{"formula": "YLuTa2O8", "sg": "P2", "case": "neutral Lu interstitial, 24-atom cell", "xc": "optB88-vdW", "net spin moment of the cell [μB]": 0.997, "largest spin moment on one atom [μB]": 0.306}
{"formula": "YScInN₃(010)", "sg": "Imm2", "case": "4.7 Å thick", "xc": "optB88-vdW", "ionization energy [eV]": 4.10}
{"formula": "Cd₅STe₄(112̄0)", "sg": "R3m", "case": "9.2 Å thick", "xc": "GGA-PBE", "electron affinity [eV]": 4.07}
{"formula": "MoSiC2", "sg": "P63mc", "case": "neutral C vacancy (next to 1 Mo and 3 Si), 32-atom cell", "xc": "GGA-PBEsol", "density of states within about 0.4 eV of the Fermi level [states/eV per atom]": 0.482}
{"formula": "orthorhombic GeS", "sg": "Pnma", "case": "substitutional silver impurity at the germanium site (AgGe), 25% Ag substitution", "xc": "rev-vdW-DF2", "theoretical gap between filled and empty levels [eV]": 0.000}
{"formula": "Pt₃CuAl₄", "sg": "R3", "case": "neutral copper vacancy defect (VCu), vs. pure elements, 32 atoms/cell", "xc": "GGA-PBEsol", "formation energy [eV]": 0.26}
{"formula": "BaGe5", "sg": "Imma", "case": "(110) surface, 8.4 Å film", "xc": "WC", "density of states within about 0.2 eV of the Fermi level [states/eV per atom]": 0.333}
{"formula": "FeCoNiAl", "sg": "P4mm", "case": "(110) surface, 6.1 Å film", "xc": "PET-OMat-S (machine-learned potential)", "surface energy [J/m2]": 1.83}
{"formula": "Sc₄YN₅", "sg": "C2/m", "xc": "r²SCAN", "shortest distance between two atoms [Å]": 2.194}
{"formula": "TaRu₂Al(110)", "sg": "P4/mmm", "case": "4.4 Å thick", "xc": "GGA-PBEsol", "surface energy [J/m2]": 2.63}
{"formula": "Cs₂Al₂As₂O₇", "sg": "C2", "case": "substitutional chlorine impurity at the oxygen site (ClO) (site 2 of 3), 1 out of 14", "xc": "r²SCAN", "lattice constant a [Å]": 11.69, "lattice constant b [Å]": 9.144, "lattice constant c [Å]": 5.528, "mean distance from the doped site to its 2 nearest neighbours [Å]": 2.315, "change in volume per atom [%]": 5.743}
{"formula": "Pd₃Ni", "sg": "C2/c", "xc": "MACE-MPA-0 (machine-learned potential)", "shear modulus (Hill average) [GPa]": 56.74, "Young's modulus (Hill average) [GPa]": 152.2, "Poisson's ratio (Hill average)": 0.341, "longitudinal speed of sound in a polycrystal [km/s]": 4.649, "transverse speed of sound in a polycrystal [km/s]": 2.283, "elastic Debye temperature [K]": 313.6}
{"formula": "CsPbBr₂Cl", "sg": "P4/mmm", "xc": "GGA-PBEsol", "density [g/cm³]": 4.600, "mean distance to the nearest neighbour [Å]": 3.106, "mean distance from Br to its 2 nearest neighbours [Å]": 2.939, "mean distance from Cl to its 2 nearest neighbours [Å]": 2.796}
{"formula": "TaN", "case": "(11-20) film, about 7 Å thick", "xc": "r²SCAN", "work function [eV]": 4.55}
{"formula": "Y3InN4", "sg": "Cmmm", "case": "neutral In vacancy, 32-atom cell", "xc": "GGA-PBEsol", "remark": "doubtful: the moment doesn't fit the electron count, so bands are partly filled on this k-mesh", "net spin moment of the cell [μB]": 1.905, "largest spin moment on one atom [μB]": 0.228}
{"formula": "AlInO3", "sg": "R3c", "xc": "r²SCAN+D3(BJ)", "theoretical band gap [eV]": 2.89}
{"formula": "Si₂N₂O(110)", "sg": "Cmc2₁", "case": "18.8 Å thick", "xc": "GGA-PBEsol", "theoretical smallest direct gap [eV]": 3.962}
{"formula": "Mg₄Se₃Te", "sg": "Cm", "xc": "GGA-PBEsol", "bulk modulus [GPa]": 45}
{"formula": "GeSi₂N₄", "sg": "Pm", "case": "neutral nitrogen vacancy defect (VN) (site 5 of 8), vs. pure elements, 28 atoms/cell", "xc": "MACE-MPA-0 (machine-learned potential)", "formation energy [eV]": 4.76}
{"formula": "MnBi", "sg": "P63/mmc", "xc": "GGA-PBEsol", "net magnetic moment [μB/atom]": 1.67, "experimental value": "net moment 2.05 μB/atom (at 5 K, by magnetometry, on a single crystal)"}
{"formula": "MoP", "sg": "P3m1", "case": "substitutional sulfur impurity at the phosphorus site (SP), 1 out of 18", "xc": "GGA-PBEsol", "substitution energy [eV]": 0.42}
{"formula": "rhombohedral LaAlO3", "sg": "R-3c", "case": "(11-20) surface, 8.0 Å film", "xc": "PBE0", "theoretical smallest direct gap [eV]": 6.118, "experimental value": "bulk LaAlO3 (R-3c): band gap 5.6 eV (single crystal, optical measurement)"}
{"formula": "TaNi2", "sg": "I4/mmm", "case": "(110) surface, 11.2 Å film", "xc": "GGA-PBE", "surface energy [J/m2]": 2.11}
{"formula": "wurtzite GaAs(101̄0)", "case": "13.9 Å thick", "xc": "PBE0@PBE", "ionization energy [eV]": 5.57, "experimental value": "GaAs (F-43m): ionisation energy 5.4 eV"}